First-principles data

Q: What does Boltzmann equation in PET-MAD, on a structure that the potential relaxed and DFT didn't give for BaLa2Sc2O7 in P42/mnm (temperature: 300)?
A: The wave-like tunneling fraction of κ_L at room temperature from the Boltzmann transport equation with a machine learning potential is 25.49 %, the relative weight of the four-phonon channel in the scattering of phonons that carry heat, from MLIP-based Boltzmann transport at room temperature is 3.6 %, the Λ_50 at room temperature (phonon BTE, MLIP) is 24.9 nm, the 300 K lattice thermal conductivity (LTC) along a from the Peierls–Boltzmann equation using a machine-learned potential is 3.05 W/(m·K), the κ_ph,b (300 K, MLIP + BTE) is 3.05 W/(m·K) and the c-axis lattice thermal conductivity at room temperature from the Boltzmann transport equation with a machine-learned potential is 3.21 W/(m·K).

Task: estimate the DFT-r2SCAN result for Hg5Na in P6/mmm.
Answer: formation energy -0.15 eV/atom

Q: What does r2SCAN+rVV10 give for B6ReVW in R-3m?
A: The formation energy is -0.52 eV/atom.

Q: What does r2SCAN+rVV10 give for the (01-11) surface of SnTe2 in P-3m1?
A: The WF is 5.21 eV.

Measurements on LiBr (Fm-3m) find a density of 3.46 g/cm³ (theoretical density) and a cohesive energy of 622.48 kJ/mol (standard enthalpy of atomisation at 298 K).
Q: What does DFT-r2SCAN give for lithium bromide in P63/mmc?
A: The theoretical density is 3.51 g cm⁻³, the energy relative to competing phases is 17 meV per atom and the cohesive energy is 3.18 eV/atom.

Task: estimate the DFT-r2SCAN result for NdPbZn3 in I4mm.
Answer: formation energy -0.36 eV/atom

Q: What does DFT-r2SCAN give for ScSe2 in Pnma?
A: The elastic shear modulus is 20 GPa and the Young modulus is 53 GPa.

Task: estimate the DFT-r2SCAN result for Ni2PdSn4 in C2/m.
Answer: elastic shear modulus 49 GPa and Young modulus 129 GPa

Task: estimate the DFT-r2SCAN result for PtSc2Zn in Fm-3m.
Answer: V/N 17.9 Å³ per atom

Q: What does r2SCAN, with independent particles give for Co3PtAl4 in P4/mmm?
A: The 193 nm k value of the film is 2.01, the real part of the film's complex refractive index at 193 nm is 2.35 and the absorber thickness for OD = 3 at λ = 193 nm is 52 nm.

Q: What does DFT-r2SCAN give for Mg2N11Ti8 in P-1?
A: The hyperbolic bandwidth is 0.00 eV, the C*_ab is 2, the lightness L* is 63, the a* (+ red, − green) is -2, the colour coordinate b* is -1 and the smallest principal value of ħω_p is 2.34 eV.

Task: estimate the r2SCAN, for the best-conducting or the mean polarisation result for H2N2W in P-3m1 (remark: above a zero of ε1 at 0.78 eV that is too damped to count).
Answer: first plasmon energy E_p (best-conducting or mean polarisation) 4.07 eV

Q: What does HSE06, on the structure from r2SCAN+U, of the electrons alone, at long wavelengths give for Al2FeO12V3 in C2/m?
A: The n is 2.174 and the optical anisotropy Δn is 0.214.

Task: estimate the r2SCAN+rVV10 result for CdS2Zn(110) surface in Pna21.
Answer: specific surface energy 0.59 J/m^2

Experimentally, La4O4Se3 (Amm2) has an optical gap of 1.9 eV (roughly, at an unstated temperature, by diffuse reflectance).
Task: estimate the r2SCAN+rVV10 result for La4O4Se3 in Amm2.
Answer: calculated lowest direct bandgap 1.81 eV

Task: estimate the r2SCAN+rVV10 result for the (010) surface of TlSb3S5 in P21/c.
Answer: specific surface energy 0.33 J/m^2

Task: estimate the DFT-HSE06 result for garnet-type Li3O12Sm3Te2 (remark: 4f moments left out).
Answer: net magnetic moment μ 0.00 μ_B/atom

Q: What does r2SCAN+rVV10 give for Bi2Sb2Te(10-11) surface in R-3m?
A: The WF is 4.07 eV.

Q: What does DFT-r2SCAN give for NaInSb2 in P-421m?
A: The V/N is 31.0 Å³ per atom.

Q: What does DFT-r2SCAN give for the (331) surface of Heusler Ru2TiAl in Fm-3m?
A: The WF is 4.33 eV.

Q: What does DFT-r2SCAN give for rock-salt scandium monoselenide?
A: The elastic shear modulus is 45 GPa and the Young modulus is 116 GPa.

Task: estimate the DFT-HSE06 result for potassium tetraoxorhenate(VII) in I41/amd.
Answer: calculated band gap 5.82 eV

Q: What does Boltzmann equation in PET-MAD, on a structure that the potential relaxed and DFT didn't give for Na2NbO4Ta in P-6m2 (temperature: 300)?
A: The average lattice thermal conductivity at room temperature from the Boltzmann transport equation with a machine-learned potential is 32.10 W/(m·K), the lattice thermal conductivity along the most conductive direction at room temperature from the Boltzmann transport equation with a machine-learned potential is 45.20 W/(m·K), the smallest principal value of the MLIP-based BTE lattice thermal conductivity tensor at room temperature is 5.90 W/(m·K), the MLIP-based Boltzmann-transport lattice thermal conductivity anisotropy (highest/lowest direction) at room temperature is 7.67, the isotropic average of κ_l at room temperature in the absence of isotopic disorder (MLFF-based Boltzmann transport calculation) is 32.11 W/(m·K) and the avg. phonon linewidth/frequency (300 K, BTE, ML potential) is 0.97 %.

Q: What does DFT-PBEsol give for Fe8Ru2Si9Ti in R-3m?
A: The bulk modulus B is 262 GPa.